According to PET-OMAD-S (machine-learned potential), LaYSc2O6 (space group Cm, #8) (+1.5% uniaxial strain along [100]) has a mean atomic volume of 13.2 Å³/atom.
According to r2SCAN+D3(BJ), ordered Sb2Se0.5S0.5 (space group P-3m1, #164) (on the lattice of Bi4SeS) (remark: doubtful) has a DOS near E_F (about ±0.4 eV) of 0.431 states/eV per atom.
At the DFT (PBEsol) level, NaCl-type lanthanum monobismuthide shows a K_0 of 53 GPa. As measured, it has a bulk modulus of 52 GPa (rock salt (B1), powder, high-pressure synchrotron XRD).
At the r2SCAN+D3(BJ) level, MgSnO2 (space group Imma) (-3.6% uniaxial strain along [010], other dimensions held) shows a strain energy of 16.75 meV atom⁻¹ and a uniaxial stress (tension positive) of -9.372 GPa.
At the MACE-MPA-0 (machine-learned potential) level, HfZrN (space group Cmmm) (-1.6% biaxial strain in the (100) plane) shows a strain energy of 9.482 meV atom⁻¹ and an average of the two in-plane principal stresses (tension taken as positive) of -6.168 GPa.
According to PET-MAD-S 1.6 (machine-learned potential), La5Sn3 (space group P63/mcm) has a mean atomic volume of 34.4 Å³/atom.
At the DFT (PBEsol) level, ordered Sn0.25Si0.25Ge0.5 (space group P3m1, #156) (P3m1 order with 17% unlike pairs) shows a mean atomic volume of 24.9 Å³/atom.
According to DFT (PBE), Os2B3C (space group Pmn21, #31) (at 4 GPa) has a mean atomic volume of 9.0 Å³/atom.